| compound | symmetry | system | theory | result | lab value |
|---|---|---|---|---|---|
| HNaO | #91 | - | DFT (PBE) | calculated least direct gap 3.11 eV | - |
| Ca2NPSr | #62 | - | r2SCANh | calculated least direct gap 1.88 eV; density 3.14 g/cm³; energy above competing phases 16 meV/atom | - |
| AlSbTe | #119 | - | r2SCANh | calculated least direct gap 2.60 eV; density 3.48 g/cm³; energy above competing phases 90 meV/atom | - |
| CdNa2S2 | #14 | - | HSE06 hybrid DFT | calculated least direct gap 2.67 eV | - |
| BF4K | #216 | - | HSE06 hybrid DFT | calculated least direct gap 8.90 eV; density 1.10 g/cm³; energy above competing phases 56 meV/atom | BF4K (Pnma): density = 2.55 g/cm³ (298 K) |
| Cu2K2S4Ti | #132 | - | DFT (PBE) | calculated least direct gap 1.77 eV | band gap = 2.04 eV (optical absorption) |
| ClPdSe | #2 | - | HSE06 hybrid DFT | calculated least direct gap 1.88 eV | - |
| B4CO4 | #9 | - | HSE06 hybrid DFT | calculated least direct gap 8.56 eV | - |
| CrHgO6Pb2 | #11 | - | HSE06 hybrid DFT | calculated least direct gap 2.93 eV | - |
| NaMnP | P4/nmm | - | r2SCAN+rVV10 | calculated least direct gap 1.29 eV | - |
| PdPt2Sn3Zr3 | #156 | - | HSE06 hybrid DFT | calculated least direct gap 1.77 eV | - |
| C6N14Si6W3 | #189 | spin polarisation off | r2SCAN+rVV10 | calculated least direct gap 1.18 eV | - |
| HLuTe | #187 | - | r2SCAN+rVV10 | calculated least direct gap 1.83 eV | - |
| Fe4Na5O8 | #1 | - | r2SCAN meta-GGA | calculated least direct gap 0.25 eV | - |
| CrF6K2Zn | #123 | - | r2SCAN+U | calculated least direct gap 1.77 eV | - |
| BiCu2NaO4 | #123 | - | r2SCAN+rVV10 | calculated least direct gap 0.20 eV | - |